DFT results

| Crystal | Symmetry | Case | Method | Remark | Result | experiment |
|---|---|---|---|---|---|---|
| Ti₂TaCu₆Pt₃ | Pmm2 | - | PET-OMat-S (machine-learned potential) | - | bulk modulus 162 GPa | - |
| Sr3HfMn2O9 | P4mm | -2.25% biaxial strain in the (001) plane | PET-OMat-S (machine-learned potential) | - | volume 12 Å³ per atom | - |
| GeSSe | P3m1 | - | PBE+D3(BJ) | - | lowest optical phonon at the zone centre (negative if imaginary) 139.9 cm⁻¹ | - |
| L12 TiAl₃ | - | - | EAM (force field) | - | shear modulus (Hill average) 22.77 GPa; Young's modulus (Hill average) 59.33 GPa; elastic constant C11 71.34 GPa; elastic constant C12 39.61 GPa; elastic constant C44 29.00 GPa; Poisson's ratio (Hill average) 0.303 | TiAl3 (D0_22, I4/mmm): Young's modulus 215.7 GPa; TiAl3 (tI8, I4/mmm): shear modulus 93 GPa (polycrystal, average of single-crystal constants); TiAl3 (I4/mmm): Poisson's ratio 0.196 (ultrasonic pulse echo) |
| HfTiS₄ | P3̄m1 | +2% equibiaxial strain in (0001) | LDA | without LO-TO splitting | top optical phonon 344 cm⁻¹ | - |
| full-Heusler FeCo₂Ge | - | - | vdW-DF-cx | - | mean Fermi velocity 2.338 10⁵ m/s; largest spin moment on one atom 2.807 μB | - |
| BaHfSb2S2 | P4mm | - | r2SCAN | - | volume 26 Å³ per atom | - |
| Cs₂OsCl₃Br₃ | Fmm2 | - | PBEsol | - | theoretical band gap 0.0 eV | - |